orthorhombic NdGaO3 | HSEsol | highest Γ-point phonon frequency including LO-TO splitting: 721 cm⁻¹
double perovskite Cs2TlAgBr6 | SCAN | atomic volume: 34.3 Å³ per atom
RbCaF3 [Pm-3m, No. 221] | BLYP | atomic volume: 18.8 Å³ per atom; vs observed: volume 17.56 Å³/atom (diffraction)
ferroelectric SrBi2Nb2O9 | PBE+D3 (remark: the highest of several in any direction) | zone-centre longitudinal optic mode frequency: 861 cm⁻¹
cubic double perovskite Ba2MgWO6 | r²SCAN+D3 | atomic volume: 13.2 Å³ per atom; vs observed: volume 13.32 Å³/atom (diffraction)
hexagonal WC [P-6m2] | PET-OMat (a learned potential that was trained on PBE), at its own relaxed structure and not DFT's | heat of formation: -0.13 eV atom⁻¹; vs observed: formation enthalpy -9.1 kcal/mol (hexagonal)
LiBaF3 [Pm-3m, No. 221] | HSE06 | atomic volume: 12.8 Å³ per atom
o-LiBH4 | BEEF-vdW, with its ensemble's spread | heat of formation: -0.33 eV atom⁻¹; vs observed: formation enthalpy -190.8 kJ/mol, or -0.3296 eV/atom (298 K)
fluorite UO2 | RPBE | a-axis lattice constant: 5.461 Å; vs observed: a = 5.47 Å (298 K)
SnNb2O6 [C2/c, No. 15] | r2SCAN | cohesive energy: 6.27 eV atom⁻¹
elpasolite Cs2AgSbCl6, on the r2SCAN+rVV10 structure | LAK | calculated smallest direct gap: 2.91 eV
half-Heusler DyNiSb | HSEsol | a-axis lattice constant: 6.239 Å; vs observed: a = 6.298 Å (MgAgAs type (half-Heusler))
wurtzite-stannite Cu2CdSiS4 | B3LYP | atomic volume: 20.4 Å³ per atom; vs observed: volume 19.24 Å³/atom (diffraction)
rhombohedral Bi2Se3 [R-3m] | r²SCAN0 | aggregate shear modulus: 14.9 GPa | polycrystalline Young's modulus E: 37.6 GPa | aggregate Poisson's ratio: 0.260 | elastic modulus C11: 82.4 GPa | elastic modulus C12: 23.6 GPa | elastic modulus C13: 12.2 GPa; vs observed: Bi2Se3 (R-3m): Young's modulus 70 GPa (film, on c-plane sapphire, approximate, Berkovich nanoindentation)
NaCl-type SrO | RPBE (remark: without LO-TO splitting) | highest phonon wavenumber at q = 0 (without LO–TO splitting): 172 cm⁻¹; vs observed: highest zone-centre phonon 227 cm⁻¹ (infrared dielectric response)
antifluorite Li2Se [Fm-3m, No. 225] | RPBE | atomic volume: 18.8 Å³ per atom; vs observed: volume 18.05 Å³/atom (diffraction)